SiGe in P63/mmc, No. 194 by r2SCAN → mean atomic volume 17.9 A^3/atom
Cs3FeF6 in Fm-3m, No. 225 by WC → net spin moment 0.50 μB/atom
NbFe6Si6 in P6/mmm, on the lattice of NbFe6Ge6 by PBEsol → calculated energy gap 0.00 eV
SnSi3O8 in C2/m, No. 12, -2% biaxial strain parallel to (010) by PBEsol → longest O bond length in the first coordination shell 2.010 angstrom, out-of-plane strain normal to (010) 1.254 %
Na2TaNbO6 in C2, No. 5 by PBEsol → hole effective mass (harmonic mean over directions) 2.386 m₀
Pd3Al7 in Im-3m, No. 229 by r2SCAN → mean atomic volume 16.6 A^3/atom
H4CoO2BrCl in Cm, No. 8, AFM, alternating (001) planes by LDA+U (remark: doubtful) → net spin moment 0.00 μB/atom
Hg2Zn3O5 in R3m, No. 160 by LDA → E_form -1.19 eV per atom
CaLa2ZrO6 in P21/c, No. 14 by PBEsol → E_form -3.48 eV per atom
SrMg3 in P63/mmc, No. 194, +1.5% biaxial strain parallel to (0001) by PBE (remark: doubtful) → strain energy per atom 1.181 meV/atom
YSc2N3 in P-3m1, +2% uniaxial strain along [0001], other dimensions held by PBE → average nearest-neighbour interatomic distance 2.327 angstrom, shortest Y–X distance (X in the first shell) 2.404 angstrom, longest Y bond length in the first coordination shell 2.404 angstrom
Mg3Hg3Se2Te4 in P3m1, No. 156, constrained to the Cd3Hg3Se2Te4 lattice by PET-MAD-S 1.6 (machine-learned potential) → B0 36 GPa
InSbSe3 in R3m, +0.75% biaxial strain in the (0001) plane by r2SCAN+D3(BJ) → hole effective mass (harmonic mean over directions) 0.518 m₀, strain energy per atom 0.949 meV/atom, direction-averaged in-plane stress σip (positive for tension) 0.767 GPa
Ga2AlSb3 in Cm, No. 8 by PBE → mean atomic volume 30.1 A^3/atom
Na2PtO2 in Immm, No. 71 by PBE → mean atomic volume 14.1 A^3/atom [expt.: volume = 13.71 Å³/atom (diffraction)]
Si3Ge2Sn in Imm2, No. 44 by GLLB-SC → calculated direct band gap 0.604 eV